Calculated properties

rSCAN gives the (110) surface of BaGe5 [Imma] (4.2 Å film) a calculated bandgap of 0.00 eV.
Experimentally, bulk CuGaSe2 (I-42d) has a band gap of 1.69 eV (295 K, E0(A) transition). DFT (r2SCAN) gives chalcopyrite CuGaSe2(110) surface (17.7 Å film) a calculated smallest direct gap of 1.071 eV.
PBE+D3(BJ) gives a two-dimensional (2D) nanosheet of tetragonal ordered CuS0.5Te0.5 [P4mm] (1 layer) (remark: doubtful) a vacuum work function of 4.98 eV.
DFT (PBE) predicts that titanium replacing niobium in rhombohedral ordered LiTa0.5Nb0.5O3 [R3] (1 in 4) has a total magnetization of the cell of 0.999 μB and a largest local spin magnetic moment μ_spin of 0.095 μB.
PBE+D3 gives MgZnBr4 [P2/m] a CBM effective mass of 0.35 m_e.
In the lab, In (tetragonal, In type, I4/mmm) shows a work function of 4.08 eV. DFT (LDA) gives cubic In(001) surface [I-43d] (5.6 Å film) (remark: doubtful) a vacuum work function of 4.13 eV.
DFT (PBE) gives a neutral gallium vacancy (site 1 of 4) in monoclinic Ga4Al2P3As3 [Cm] (36-atom cell) an average outward relaxation of the first-neighbor shell around the defect of -0.197 Å and a max. displacement of host atoms of 0.226 Å.
r2SCAN+D3(BJ) predicts that monoclinic In3Se2S [Cm] has a CBM effective mass of 0.14 m_e.
DFT (PBEsol) gives germanium replacing silicon in orthorhombic SiCO4 [C222_1] (1 in 4) (remark: doubtful) a mean dopant-site bond length (CN = 4) of 1.759 Å.
PBE+D3(BJ) predicts that a sheet of LaTe3 [Cmcm] (1 layer) has an energy of cleavage of 0.52 J m-2.
DFT (PBEsol) predicts that a neutral selenium-on-lead antisite (site 3 of 3) in orthorhombic ordered PbS0.25Se0.75 [Pmmm] (32-atom cell) has an average outward relaxation of the first-neighbor shell around the defect of -0.069 Å and a max. displacement of host atoms of 0.071 Å.
GLLB-SC predicts that a sheet of MoSTe [Cm] (2 layers) has a calculated bandgap of 1.32 eV.